Crystal & Space group & Method & Remark & Result & lab value \\
\hline
Ba3As2 & P-3m1 & r2SCAN with spin–orbit coupling & - & valence spin splitting 0.00 meV; valence spin splitting coefficient α 0.00 eV Å; conduction spin splitting 0.00 meV; conduction spin splitting coefficient α 0.00 eV Å & - \\
MgMn4S8 & F-43m & DFT-r2SCAN & - & magnetisation 0.65 T; spin polarisation at Fermi level 100 % & - \\
MoFeRh2 & I4/mmm & DFT-r2SCAN & - & unscreened plasma energy of free electrons 5.99 eV; least unscreened plasma energy over polarisations 5.86 eV; lowest plasmon 9.46 eV; sunlight absorbed by an opaque piece 35 %; daylight through a 10 nm film 10 %; width of hyperbolic range 0.00 eV & - \\
Ni2Pd3Pt3 & Pmmm & DFT-r2SCAN & - & net moment 0.47 μB per atom & - \\
C14H14F6N2O6S2 & P-1 & r2SCAN+rVV10 & - & volume 10.1 Å³ per atom & volume 10.87 Å³/atom (173 K, diffraction) \\
Ce2Ni3Si5 & Ibam & DFT-r2SCAN & - & nearest neighbours (Ni–Si) 2.32 Å; nearest neighbours (Ce–Si) 2.92 Å & - \\
Lu2PdO4 & Cmce & r2SCAN with spin–orbit coupling & - & valence spin splitting 0.00 meV; valence spin splitting coefficient α 0.00 eV Å; conduction spin splitting 0.00 meV; conduction spin splitting coefficient α 0.00 eV Å & - \\
MgGa6Al3 & P21/m & DFT-r2SCAN & - & resistivity times mean free path along worst axis 10.0 ×10⁻¹⁶ Ω m² & - \\
CoNi2Pt & I4/mmm & DFT-r2SCAN & - & site moments (Co) 2.05 μB; site moments (Ni) 0.87 μB; site moments (Pt) 0.40 μB & - \\
Ca2MnNi4Ge3 & P-4m2 & DFT-r2SCAN & - & mean Bader charge (Ca) 1.39 e; mean Bader charge (Mn) 0.51 e; mean Bader charge (Ni) -0.51 e; mean Bader charge (Ge) -0.42 e & - \\
Pa(SO4)2Cl & P-3m1 & DFT-HSE06 & - & calculated band gap 3.20 eV & - \\
KLiSeF6 & P312 & DFT-r2SCAN & - & nearest neighbours (Se–F) 1.95 Å; nearest neighbours (Li–F) 2.03 Å; nearest neighbours (K–F) 2.66 Å & - \\
La2MnCu3Ge4 & P-4m2 & DFT-r2SCAN & - & electrons per atom (filled shells, La 5d) 2.2; band centre from the Fermi level (filled shells, La 5d) -2.76 eV; electrons per atom (filled shells, La 4f) 0.2; band centre from the Fermi level (filled shells, La 4f) -1.85 eV; electrons per atom (filled shells, Mn 3d) 5.5; band centre from the Fermi level (filled shells, Mn 3d) -3.25 eV & - \\
Sc2AgAl & Fm-3m & DFT-r2SCAN & metallic, and in good metals electrons carry most of the heat & bulk over shear modulus 2.07; longitudinal sound speed 5.47 km/s; transverse sound speed 2.96 km/s; mean sound speed 3.31 km/s; Debye temperature 363 K; minimum lattice thermal conductivity 0.86 W/(m K) & - \\
Ba6Y2Ga4O15 & P2/c & DFT-r2SCAN & - & mean Bader basin volume (Ba) 23.9 Å³; mean Bader basin volume (Y) 12.1 Å³; mean Bader basin volume (Ga) 9.1 Å³; mean Bader basin volume (O) 15.7 Å³ & - \\
PdSeO3 & Pnma & DFT-r2SCAN & - & electron density of states mass 1.8 m_e; effective density of conduction states at 300 K 6e+19 per cm³; distance to the next conduction band 0.12 eV; hole mass 2.2 m_e; hole density of states mass 3.9 m_e; effective density of valence states at 300 K 1.9e+20 per cm³ & - \\
AuSn4Se2S & P2/m & r2SCAN+rVV10 & - & volume 24.4 Å³ per atom & - \\
Ca2MgPt3Al4 & P-4m2 & DFT-r2SCAN & - & reflectance (450 nm) 57 %; reflectance (550 nm) 70 %; reflectance (633 nm) 75 %; reflectance (650 nm) 75 % & - \\
CaLa2Y2 & R-3m & DFT-r2SCAN & - & absorption of a small sphere in water (400 to 700 nm) 20 μm²/μm³; absorption of a small sphere in water (700 to 1350 nm) 5.1 μm²/μm³ & - \\
Ba4Zn3F14 & P-62m & r2SCAN shifted to the HSE06 gap & - & onset of direct absorption at 1 per μm 7.98 eV; calculated onset above band gap 0.55 eV; onset of direct absorption at 10 per μm 8.70 eV; direct absorption at 589 nm 0.00 per μm; efficiency of an ideal solar cell 0.5 μm thick by direct absorption 0.0 % & - \\
Cd2GeSiAs4 & I-4 & r2SCAN+rVV10 & - & bulk modulus 67 GPa & - \\
La3AlS6 & Cmc21 & r2SCAN+rVV10 & - & electrons per atom (filled shells, La 5d) 1.7; electrons per atom (filled shells, La 4f) 0.2; band centre from the valence band top (filled shells, La 4f) -1.20 eV; electrons per atom (filled shells, Al 3p) 1.6; electrons per atom (filled shells, S 3p) 4.7; band centre from the valence band top (filled shells, S 3p) -1.78 eV & - \\
MgHfZr2N & P4/mmm & DFT-r2SCAN & - & wavelength (dip in reflectance) 560 nm; reflectance (dip in reflectance) 46 % & - \\
YPd2 & P6/mmm & DFT-r2SCAN & - & interband ε2 (3 eV) 14; interband ε2 (5 eV) 5.3 & - \\